Crystal; Symmetry; System; Method; Remark; Result; measured
RbAlSbH; R3m; (11-20) surface, 8.7 Å film; DFT-r2SCAN; -; surface energy 0.4 J/m²; -
Ga2Te5; I4/m; V substituting for Ga, 1 in 8; Hartree-Fock; -; "calculated widest gap near the Fermi level 6.449 eV; calculated gap between filled and empty levels 6.449 eV"; Ga2Te5 (I4/m): smallest direct gap = 1.36 eV (film, optical absorption corrected for scattering)
Cr6IrRh; Pm-3; -; SevenNet-l3i5 (machine-learned potential); -; volume 12 Å³ per atom; -
MgIrRhAl; F-43m; -; PBEsol+DMFT; -; "largest lasting moment of a d shell in the paramagnet 0.044 μB; largest instantaneous moment of a d shell 1.077 μB; mass enhancement of the quasiparticles 1.038"; -
Ni₈InSn₂; Immm; -; DFT-HSE06; doubtful: it includes the strain energy of another functional's geometry; formation energy -0.1 eV per atom; -
TlPS3; Immm; (110) surface, 15.4 Å film; DFT-r2SCAN; -; electron affinity 3.8 eV; -
Ba₂ZnSi₃; Fmmm; magnesium-on-zinc substitution, substituted fraction x = 1/4; DFT-HSE06; -; density of states within about 0.4 eV of the Fermi level 0.365 states/eV per atom; -
MgFe4Sn6; I-42m; -; BEEF-vdW; -; net magnetic moment 0.6 μB per atom; -
V2Pd; P4/nmm; -; DFT-PBEsol; -; "density of states within about 0.2 eV of the Fermi level 0.889 states/eV per atom; shear modulus (Hill average) 56.27 GPa; Young's modulus (Hill average) 154.4 GPa; elastic constant C11 279.5 GPa; elastic constant C12 158.8 GPa; elastic constant C13 169.2 GPa"; -
ordered Hf₀.₅Zr₀.₅Fe₂; F-43m; neutral zirconium monovacancy, supercell size: 24 atoms; r2SCAN-L; -; "density of states within about 0.4 eV of the Fermi level 0.767 states/eV per atom; spin polarisation near the Fermi level -11.23 %; net spin moment of the cell 26.36 μB; largest spin moment on one atom 2.235 μB"; -
Bi₂O₂Se; C2/c; -; BEEF-vdW; -; mean electron effective mass 0.34 electron masses; Bi2O2Se (body-centred tetragonal, I4/mmm): electron mass = 0.14 m_e (single crystal, in the basal plane, 10 K, ARPES)
Bi₃SbS₈; Cm; -; r2SCAN+D3(BJ); -; energy of mixing from BiS2 and SbS2 in the C2/m structure 3.197 meV/atom; -
Ba2Ti2PN3; Imma; -; MACE-MPA-0 (machine-learned potential); -; "shear modulus (Hill average) 36.89 GPa; Young's modulus (Hill average) 94.31 GPa; highest zone-centre vibration of the computed cell 725.1 cm⁻¹; Poisson's ratio (Hill average) 0.278; longitudinal speed of sound in a polycrystal 4.920 km/s; transverse speed of sound in a polycrystal 2.728 km/s"; -
SrAg₂Zn; R-3m; -; DFT-r2SCAN; -; formation energy -0.2 eV per atom; -
ScFeAl5; P4/mmm; -; v2-sregTM; doubtful: the average over energy may be far from the value at the Fermi level itself, and can even change the other way; density of states within about 0.4 eV of the Fermi level 0.437 states/eV per atom; -
CuCNS; P63mc; Al substituting for Cu, 1 in 18; r2SCAN+D3(BJ); doubtful; substitution energy 2.3 eV; -
La6CoRhC8; P-1; -; DFT-PBEsol; -; "density of states within about 0.4 eV of the Fermi level 0.342 states/eV per atom; energy of mixing from La3CoC4 and La3RhC4 in the C2/m structure 3.818 meV/atom"; -
BiSb₃SeTe₅; -; atomically thin sheet; revTPSS; -; "calculated widest gap near the Fermi level 0.783 eV; calculated gap between filled and empty levels 0.783 eV"; -
CsAuTe; Pmma; (001) surface, 14.5 Å film; EV93; -; ionization potential 3.0 eV; -
6H-BaFeO₃; P6₃/mmc; lanthanum-on-barium substitution (site 2 of 2), substituted fraction x = 1/6; DFT-PBEsol; -; "density of states within about 0.4 eV of the Fermi level 0.291 states/eV per atom; spin polarisation near the Fermi level -75.78 %; net spin moment of the cell 19 μB; largest spin moment on one atom 3.362 μB"; -
Pd3Ag4; Immm; (100) surface, 7.0 Å film; HSEsol; -; density of states within about 0.2 eV of the Fermi level 0.281 states/eV per atom; -
CrAl₅; C2/c; manganese-on-chromium substitution, substituted fraction x = 1/6; DFT-HSE06; doubtful; substitution energy -3.6 eV; -
ZrS₂; -; phosphorus-on-sulfur substitution in a sheet, substituted fraction x = 1/24; DFT-r2SCAN; -; work function 6.7 eV; -
PtCu₈(0 0 1) surface; I4/mmm; 3.6 Å thick film; DFT-HSE06; doubtful; work function 4.8 eV; -